Simulation summary

Cd4SSe2Te (space group Pmm2) by Stillinger-Weber (force field) -> lowest zone-center optical phonon frequency (negative if imaginary) 60.38 cm⁻¹
CrTa3C2 (space group P63/mmc) by DFT-PBE -> D(E) averaged from about 0.4 eV below to about 0.4 eV above EF 0.585 states/eV per atom
SnOS (space group P213) by PET-OMat-S+D3(BJ) (machine-learned potential) -> cell volume per atom 15.8 Å³/atom
Au9InSn2 (space group P2), +1.2% biaxial strain in the (001) plane by DFT-r2SCAN -> longest In–neighbour distance in the first coordination sphere 3.134 Å, lattice strain Δd/d0 of the (001) planes -1.848 %
Pb2TiZrO6 (space group P4/mcc) by DFT-PBEsol (remark: without LO-TO splitting) -> highest-frequency Γ mode without LO–TO splitting 812 cm⁻¹
orthorhombic NiTiSi (space group Pnma) by DFT-PBEsol -> a 6.091 Å, b lattice parameter 3.627 Å, c 6.951 Å, theoretical density 5.825 g cm⁻³, average nearest-neighbour interatomic distance 2.375 Å, shortest Ni nearest-neighbour distance 2.283 Å; vs lab value: a = 6.139 Å (powder, Guinier X-ray diffraction, on the paper's own axes)
ordered InP0.5As0.5 (space group P-4m2), applied [001]–[100] shear of +6.75% by DFT-PBEsol (remark: without LO-TO splitting) -> highest-frequency Γ mode without LO–TO splitting 301 cm⁻¹
TiWN2 (space group P-6m2) by DFT-PBE -> average vF 2.312 10⁵ m/s
FeRuBi2O6 (space group R3) by MACE-MPA-0 (machine-learned potential) -> cell volume per atom 13.0 Å³/atom
Pb2TlCsF6 (space group R3), -0.5% biaxial strain parallel to (0001) by DFT-PBE -> cell volume per atom 22.5 Å³/atom
NiCo6Fe7 (space group P2/m), -1% biaxial strain parallel to (001) by DFT-PBE -> D(E) averaged from about 0.4 eV below to about 0.4 eV above EF 0.811 states/eV per atom, near-EF spin polarization -62.30 %, highest spin moment of any atom 2.809 Bohr magnetons, E_strained − E_unstrained 1.952 meV per atom, avg. in-plane stress (+ = tension) -2.468 GPa
Ni5PtFeMn (space group Pmm2) by DFT-PBE -> total magnetic moment per atom 1.21 Bohr magnetons per atom
Ag4Cs2Cl4IBr (space group Pm), uniaxial [001] strain of -2.4% by PBE+D3(BJ) -> theoretical band-gap energy 2.31 eV
matlockite-type BaFCl by PET-OMat-S (machine-learned potential) -> elastic stiffness constant C44 17.34 GPa, Hill-averaged Poisson ratio 0.306, polycrystalline longitudinal sound velocity 3.843 km/s, polycrystalline transverse sound velocity 2.033 km/s, Debye characteristic temperature from elastic data 233.5 K; vs lab value: C44 20.4 GPa (sound velocities)
ZrSSe, two-dimensional crystal, biaxial in-plane strain ε = +3% by GFN1-xTB (tight binding) -> theoretical minimum direct band gap 0.829 eV
ordered Sn0.25Ge0.75 (space group P-4m2), uniaxial [110] strain of -1% by DFT-PBEsol -> D(E) averaged from about 0.2 eV below to about 0.2 eV above EF 0.054 states/eV per atom, E_strained − E_unstrained 0.615 meV per atom, uniaxial stress (tension positive) -0.775 GPa
NbLi4O4 (space group I4/m), uniaxial [100] strain of -3% by DFT-PBEsol -> E_strained − E_unstrained 2.386 meV per atom, uniaxial stress (tension positive) -2.135 GPa
fcc Ti by EAM (force field) -> G_Hill 34.02 GPa, VRH Young's modulus 91.53 GPa, elastic stiffness constant C11 119.9 GPa, elastic stiffness constant C12 87.82 GPa, elastic stiffness constant C44 55.99 GPa, Hill-averaged Poisson ratio 0.345; vs lab value: Ti (P63/mmc): shear modulus 45 GPa, Young's modulus 107 GPa (>99% pure), Poisson's ratio 0.345 (polycrystal)
CoNi4Si10 (space group R-3m), +2% uniaxial strain along [0001], other dimensions held by MACE-MPA-0 (machine-learned potential) -> E_strained − E_unstrained 3.999 meV per atom, uniaxial stress (tension positive) 4.619 GPa
Mn2CrLi2O7 (space group P-1) by PBE+U -> formation enthalpy -2.08 eV/atom
demicheleite-(Cl) (BiSCl), (001) plane strained biaxially by +1%, remaining dimensions unchanged by r2SCAN+D3(BJ) -> electron band mass 0.68 mₑ
MnP-type FeAs, -0.8% biaxial strain parallel to (001) by MACE-MPA-0 (machine-learned potential) -> E_strained − E_unstrained 1.394 meV per atom, avg. in-plane stress (+ = tension) -2.185 GPa
PtPdAsI, two-dimensional crystal, biaxial in-plane strain ε = +1% by DFT-PBEsol -> average nearest-neighbour interatomic distance 2.550 Å, thickness excluding van der Waals radii 3.494 Å, shortest As nearest-neighbour distance 2.390 Å, longest As–neighbour distance in the first coordination sphere 2.390 Å
Zn4Cd2S3Te3 (space group Cm), +3% biaxial strain parallel to (001) by DFT-PBE -> electron band mass 0.09 mₑ